Calculated properties

crystal  symmetry  case  measured  theory  volume per atom [Å^3/atom]
ordered Sn0.2Si0.3Ge0.5  Imm2, no. 44  under biaxial strain of -2% in the (001) plane  -  PBE  24
Cu2PbZrS4  Pm, no. 6  -  -  PET-OMat-S (machine-learned potential)  20
Ga2AlPAs2  P3m1, no. 156  uniaxial [0001] strain of -1.2%  -  PBE  23
Hg6S5Se  P3m1, no. 156  -  -  PBEsol  26
NbTiAlC  P3m1, no. 156  -  -  PET-OMAD-S (machine-learned potential)  14
TaWN2  Imm2, no. 44  -  -  PBE  11
Y2CdS4 thiospinel  -  1 GPa  -  LDA  24
Sn3Sb2Te6  C2/m  -  -  PET-OMAD-S (machine-learned potential)  32
ZrSnS2Se2  C2, no. 5  -  -  PBE  33
simple cubic Ge  -  -  Ge (Fd-3m): volume = 22.64 Å³/atom (298 K, diffraction)  PBE  20
L12 TiPt3  -  -  volume = 14.80 Å³/atom (diffraction)  MACE-MPA-0 (machine-learned potential)  15
Y2SrTiO6  R32  at 2 GPa  -  PBEsol  14